1. Sn$_2$GeSi (R3m, rhombohedral): GGA-PBE cell length a 4.313 Å, unit-cell parameter c 21.65 Å
2. TaGe$_2$ (P3$_2$12, trigonal): GGA-PBE cell length a 5.002 Å, unit-cell parameter c 6.811 Å
3. ThCr2Si2-type BaRu$_2$As$_2$ (I4/mmm, tetragonal), P$_{As}$, substituted fraction x = 1/10: r²SCAN cell length a 4.149 Å, unit-cell parameter c 12.39 Å, average distance from the dopant site to its 4 nearest neighbors 2.299 Å, atomic volume change ΔΩ/Ω$_0$ -0.734 %
4. GeSiC$_2$ (P$\bar{4}$m2, tetragonal), In$_{Ge}$, substituted fraction x = 1/8: GGA-PBE cell length a 3.200 Å, unit-cell parameter c 4.546 Å, average distance from the dopant site to its 4 nearest neighbors 2.164 Å, atomic volume change ΔΩ/Ω$_0$ 2.036 %
5. Zr$_6$CN$_3$ (R3, rhombohedral), O$_{N}$ (site 3 of 3), substituted fraction x = 1/12: GGA-PBE cell length a 5.681 Å, unit-cell parameter c 15.83 Å, average distance from the dopant site to its 6 nearest neighbors 2.330 Å, atomic volume change ΔΩ/Ω$_0$ -0.012 %
6. Li$_2$Be$_2$GeS (P4mm, tetragonal): GGA-PBE cell length a 3.717 Å, unit-cell parameter c 6.106 Å
7. Sb$_2$SeTe$_2$, freestanding sheet: GGA-PBEsol cell length a 4.155 Å, height difference Δz between the highest and lowest atoms 7.232 Å
8. W3MoO12 (P4), N substituting for O (site 6 of 6), 1 in 24: GGA-PBEsol cell length a 5.233 Å, unit-cell parameter c 7.933 Å, average nearest-neighbor distance at the doped site 1.795 Å, atomic volume change ΔΩ/Ω$_0$ 0.592 %
9. Ta3Al5 (P4/mmm), Zn substituting for Al (next to 8 Al and 4 Ta), 1 in 20: GGA-PBEsol cell length a 3.936 Å, unit-cell parameter c 8.257 Å, average distance from the dopant site to its 12 nearest neighbors 2.828 Å, atomic volume change ΔΩ/Ω$_0$ -0.272 %
10. YN (P6$_3$/mmc, hexagonal): r²SCAN cell length a 4.018 Å, unit-cell parameter c 4.905 Å
11. cubic Laves phase ZrV$_2$, Hf$_{Zr}$, 12.5% Hf substitution: GGA-PBEsol cell length a 7.252 Å, average distance from the dopant site to its 16 nearest neighbors 3.025 Å, atomic volume change ΔΩ/Ω$_0$ -0.177 %
12. CoAgAl$_2$ (P4/mmm, tetragonal), with -2.4% equibiaxial strain parallel to (001) in the ordered crystal's frame: GGA-PBEsol cell length a 2.786 Å, unit-cell parameter c 6.953 Å
13. SnGeO$_4$ (I$\bar{4}$m2, tetragonal): r²SCAN cell length a 3.863 Å, unit-cell parameter c 9.686 Å, mass per unit volume 5.866 g/cm^3, average nearest-neighbour interatomic distance 1.920 Å, minimum interatomic distance 1.864 Å
14. MgZn$_2$Te$_3$ (P3m1, trigonal): r²SCAN cell length a 4.394 Å, unit-cell parameter c 10.84 Å, mass per unit volume 4.929 g/cm^3, average nearest-neighbour interatomic distance 2.669 Å, minimum interatomic distance 2.644 Å
15. NiCuAl (I4mm, tetragonal): GGA-PBEsol cell length a 2.904 Å, unit-cell parameter c 8.333 Å
16. orthorhombic LaTaO$_4$: GGA-PBEsol cell length a 3.945 Å, lattice parameter b 14.68 Å, unit-cell parameter c 5.600 Å [measured: a = 3.946, b = 14.706, c = 5.664 Å (diffraction, on the paper's own axes)]
17. Sn$_2$SeTe (P2$_1$/m, monoclinic): r2SCAN+rVV10 cell length a 9.328 Å, lattice parameter b 4.282 Å, unit-cell parameter c 12.84 Å, mass per unit volume 6.173 g/cm^3, average nearest-neighbour interatomic distance 2.835 Å, conventional unit-cell parameter β 111.3 °
18. Hf8C5 (R-3m), Ti substituting for Hf (3-fold site), 1 in 16: GGA-PBE cell length a 6.548 Å, unit-cell parameter c 15.99 Å, average distance from the dopant site to its 3 nearest neighbors 2.171 Å, atomic volume change ΔΩ/Ω$_0$ -0.892 %
19. BaAg$_2$S$_2$ (P$\bar{3}$m1, trigonal): GGA-PBE cell length a 4.417 Å, unit-cell parameter c 7.272 Å, mass per unit volume 5.638 g/cm^3, average nearest-neighbour interatomic distance 2.777 Å, minimum interatomic distance 2.680 Å [measured: a = 4.386, c = 7.194 Å (diffraction)]
20. MgO, (0001) surface slab, ~11 Å thick: GGA-PBE cell length a 3.522 Å, average nearest-neighbour interatomic distance 2.034 Å, height difference Δz between the highest and lowest atoms 8.520 Å
21. CdZnSe2 (R3m), In substituting for Zn, 1 in 7: GGA-PBE cell length a 4.257 Å, unit-cell parameter c 20.84 Å, average distance from the dopant site to its 4 nearest neighbors 2.745 Å, atomic volume change ΔΩ/Ω$_0$ 3.027 %
22. NaCrSe$_2$ (R$\bar{3}$m, rhombohedral): GGA-PBEsol cell length a 3.716 Å, unit-cell parameter c 20.23 Å [measured: a = 3.732 Å]
23. B1 ZrC, N$_{C}$, substituted fraction x = 1/16: GGA-PBE cell length a 4.703 Å, average distance from the dopant site to its 6 nearest neighbors 2.353 Å, atomic volume change ΔΩ/Ω$_0$ -0.414 %
24. W$_2$Mo$_2$Se$_5$Te$_3$ (P3m1, trigonal): rev-vdW-DF2 cell length a 3.388 Å, unit-cell parameter c 26.92 Å
25. delafossite CuGaO2 (R-3m): r²SCAN cell length a 2.966 Å, unit-cell parameter c 17.15 Å [measured: a = 2.98 Å (delafossite)]
26. Nb$_2$WMo (P2/m, monoclinic), Sc$_{Nb}$, 6.25% Sc substitution: GGA-PBE cell length a 2.806 Å, lattice parameter b 4.566 Å, unit-cell parameter c 5.356 Å, average distance from the dopant site to its 8 nearest neighbors 2.836 Å, atomic volume change ΔΩ/Ω$_0$ 0.401 %
27. WMoTe4 (P21/m): PBE+D3(BJ) cell length a 6.300 Å, lattice parameter b 3.482 Å, unit-cell parameter c 13.42 Å, conventional unit-cell parameter β 93.88 °
28. In$_2$AlPAs$_2$ (P3m1, trigonal), Cd$_{In}$ (next to 1 As and 3 P), substituted fraction x = 1/8: GGA-PBE cell length a 4.195 Å, unit-cell parameter c 10.37 Å, average distance from the dopant site to its 4 nearest neighbors 2.597 Å, atomic volume change ΔΩ/Ω$_0$ -0.321 %
29. MgAl$_2$O$_4$ (R3m, rhombohedral), N$_{O}$ (site 2 of 4), substituted fraction x = 1/16: GGA-PBE cell length a 5.752 Å, unit-cell parameter c 14.31 Å, average distance from the dopant site to its 4 nearest neighbors 1.992 Å, atomic volume change ΔΩ/Ω$_0$ 0.971 %
30. quartz-type BeF$_2$ (P3$_1$21, trigonal), B$_{Be}$, substituted fraction x = 1/9: GGA-PBE cell length a 4.933 Å, unit-cell parameter c 5.409 Å, average distance from the dopant site to its 4 nearest neighbors 1.425 Å, atomic volume change ΔΩ/Ω$_0$ 5.662 %
31. Hf$_2$SSe$_2$Te (P3m1, trigonal), As$_{Te}$, substituted fraction x = 1/4: PBE+D3(BJ) cell length a 3.603 Å, unit-cell parameter c 12.56 Å, average distance from the dopant site to its 3 nearest neighbors 2.717 Å, atomic volume change ΔΩ/Ω$_0$ -2.185 %
32. SnSi3Ge4 (P-43m), Al substituting for Sn, 1 in 4: r²SCAN cell length a 5.663 Å, average distance from the dopant site to its 4 nearest neighbors 2.440 Å, atomic volume change ΔΩ/Ω$_0$ -1.229 %